First-principles data

* VOSe (space group P3m1): r2SCAN+rVV10 electric field gradient Vzz at V 4.86 ×10²¹ V/m², (Vxx − Vyy)/Vzz at the V site 0.00, magnitude of the V quadrupole coupling constant 6.11 MHz, highest pure quadrupole resonance frequency of vanadium 1.31 MHz, electric field gradient Vzz at O -0.85 ×10²¹ V/m², (Vxx − Vyy)/Vzz at the O site 0.00
* Ba4Au (space group Cm): r2SCAN net spin moment 0.08 μB per atom
* Si2(CN2)N2 (space group Aea2): r2SCAN + SOC spin-orbit-induced spin splitting in the valence band 7 meV, magnitude of the conduction-band spin splitting 5 meV
* MnCu3Au4 (space group Pmma): r2SCAN site-projected magnetic moment of Mn 4.15 μ_B
* Y8Si3Te4S (space group R-3m): r2SCAN+rVV10 bare conduction-electron plasma energy Ep 3.25 eV, minimum unscreened ħω_p over polarizations 2.79 eV, energy of the lowest plasmon mode 0.91 eV, transparency bandwidth above the plasmon resonance 0.00 eV, solar absorptance at zero transmittance 63 %, VLT (10 nm film) 43 %
* Pd8Cu2Ag (space group C2/m): r2SCAN net spin moment 0.05 μB per atom
* CaPd(CO3)2 (space group R-3): r2SCAN E_form -1.70 eV atom⁻¹
* Li3Lu(BO3)2 (space group P2_1/c): r2SCAN shifted to the HSE06 gap n∞ 1.66, ion-clamped dielectric constant 2.76, refractive index at 589 nm 1.68, optical anisotropy Δn in the long-wavelength limit 0.028, optical anisotropy Δn (589 nm) 0.029, Abbe number (νd) 65
* LaYMn2Si2C (space group Cm): r2SCAN Js 0.002 T, spin polarization P at the Fermi energy -3 %
* ordered ZrGa0.75Al0.25 (space group Pmm2): r2SCAN optical reflectivity R at 450 nm 43 %, optical reflectivity R at 550 nm 39 %, optical reflectivity R at 633 nm 44 %, optical reflectivity R at 650 nm 45 %
* Na3IrF6 (space group P2_1/c): r2SCAN shortest Ir–F bond length 2.01 Å, shortest Na–F bond length 2.20 Å
* KSbS2 (space group C2/c): r2SCAN+rVV10 pressure derivative of the band gap -99.6 meV/GPa, calculated derivative of the band gap with respect to ln V 1.87 eV, calculated direct band gap deformation potential ∂Eg,dir/∂ln V 2.30 eV, bulk modulus 18.8 GPa
* Ca2Cu(Te2O4F2)(TeO3)2 (space group P-1): r2SCAN+U average spin moment ms per Cu site including the moments it induces 1 μ_B
* KY(SO4)2 (space group P-3): r2SCAN non-SOC r2SCAN band gap 6.43 eV
* Ca2PdCu3Sn4 (space group P-4m2): r2SCAN ratio of absorption cross-section to particle volume for a small sphere suspended in water at wavelengths of 400 to 700 nm 25 μm²/μm³, ratio of absorption cross-section to particle volume for a small sphere suspended in water at wavelengths of 700 to 1350 nm 4.5 μm²/μm³
* KPdInCl6 (space group P312): r2SCAN+rVV10 separation of the two highest valence bands in the VBM spin channel 0.00 eV
* Ca3Al2TiSi3O13F2 (space group P-1): r2SCAN mean Bader charge on calcium atoms 1.64 e, mean Bader charge on aluminum atoms 2.62 e, mean Bader charge on titanium atoms 2.40 e, mean Bader charge on silicon atoms 3.31 e, mean Bader charge on oxygen atoms -1.59 e, mean Bader charge on fluorine atoms -0.91 e
* Cs2NiVS4 (space group C2/c): r2SCAN+rVV10 average spin moment ms per Ni site including the moments it induces 1 μ_B
* Ba11Ir4O24 (space group I4_1/a): r2SCAN energy above the convex hull 0.0 meV per atom, cohesive energy per atom 5.23 eV atom⁻¹, volumetric mass density 7.02 g/cm³, formation enthalpy with spin-orbit coupling -2.183 eV atom⁻¹
* InSCl (space group P2_1/c): HSE06 calculated lowest direct bandgap 3.44 eV, calculated band gap in the presence of spin-orbit coupling 3.44 eV
* ordered BeI1.5Cl0.5 (space group Cm): r2SCAN+rVV10 shifted to the HSE06 gap lowest photon energy with direct absorption coefficient α_dir ≥ 1 μm⁻¹ 5.56 eV, calculated optical absorption onset relative to Eg 0.32 eV, lowest photon energy with direct absorption coefficient α_dir ≥ 10 μm⁻¹ 5.81 eV, direct absorption coefficient at 589 nm 0.00 per μm, ideal PCE at 0.5 μm absorber thickness (direct transitions only) 0.0 %
* ordered Cd0.25Zn0.75Se (space group Amm2): GW (G0W0@r2SCAN) calculated VBM–CBM gap 2.28 eV; vs measured: Cd0.25Zn0.75Se (alloy, F-43m): band gap = 2.46 eV (film, 15 K, photoluminescence)
* Sc2Zn2Al (space group Immm): r2SCAN magnitude of the Zn quadrupole coupling constant 5.45 MHz, highest pure quadrupole resonance frequency of zinc 1.62 MHz, electric field gradient Vzz at Al 0.84 ×10²¹ V/m², (Vxx − Vyy)/Vzz at the Al site 0.00, magnitude of the Al quadrupole coupling constant 2.98 MHz, highest pure quadrupole resonance frequency of aluminum 0.894 MHz
* Sr2Ca3LaTe6 (space group C2/m): r2SCAN+rVV10 shortest Ca–Te bond length 3.17 Å, shortest La–Te bond length 3.25 Å, shortest Sr–Te bond length 3.28 Å